formula & symmetry & system & method & remark & result & experimental value \\
\hline
ThBiSe & P4/nmm, tetragonal & substitutional lutetium on the thorium site, site fraction 1/8 & r²SCAN+SOC & doubtful & DOS near E$_F$ (about ±0.4 eV) 0.499 states/eV per atom & - \\
CoNi$_3$Si$_4$ & Pm, monoclinic & substitutional copper on the nickel site (site 1 of 3), site fraction 1/12 & rev-vdW-DF2 & - & DOS near E$_F$ (about ±0.4 eV) 0.286 states/eV per atom & - \\
GeCu$_2$O$_4$ & I$\bar{4}$2m, tetragonal & - & BLYP & - & DOS near E$_F$ (about ±0.2 eV) 0.477 states/eV per atom & - \\
ScAlN$_2$ & C2/m, monoclinic & substitutional gallium on the aluminum site, +1% (001) biaxial strain ({311} of the parent cubic lattice), 1 out of 8 replaced & PBEsol & - & calculated largest energy gap near the Fermi level 0.695 eV; calculated highest occupied to lowest unoccupied eigenvalue gap 0.695 eV & - \\
cesium triiodide (CsI$_3$) & Pnma, orthorhombic & (001) facet, 5.0 Å thick layer & PBE & - & electron affinity χ 3.92 eV & - \\
La8O8TeSSe2 & C2/m, monoclinic & - & HSE06@PBE & - & calculated energy gap 3.35 eV & - \\
Cu3Au-type Pt$_3$Mn & - & (111) facet, 9.1 Å thick layer & LDA & doubtful & magnetic moment per atom 1.07 Bohr magnetons per atom & - \\
stishovite (silica) & - & (100) facet, 10.6 Å thick layer & HSE06@PBE & - & calculated energy gap 6.52 eV & bulk SiO2 (P42/mnm): optical gap 8.75 eV (single crystal, 290 K, optical absorption threshold) \\
TaMoSe4 & P-6m2 & neutral Se vacancy (next to 3 Mo), 24-atom cell, from the pure elements & PET-MAD-S 1.6 (machine-learned potential) & doubtful: it includes the strain energy of another functional's geometry & E$_{form}$ 3.11 eV & - \\
HfZr$_3$O$_8$ & Pmm2, orthorhombic & neutral oxygen vacancy (site 5 of 6), 24-atom simulation cell & PBE0@PBE & - & calculated largest energy gap near the Fermi level 3.479 eV; calculated highest occupied to lowest unoccupied eigenvalue gap 2.544 eV & - \\
lithium gallate (LiGaO$_2$) & Pna2$_1$, orthorhombic & (010) facet, 9.6 Å thick layer & MACE-MPA-0+D3(BJ) (machine-learned potential) & - & surface formation energy 1.53 J/m2 & - \\
ZrTiS4 & P21/m & (010) surface, 3.7 Å film & HSE06 & - & ionization potential (IP) 6.94 eV & - \\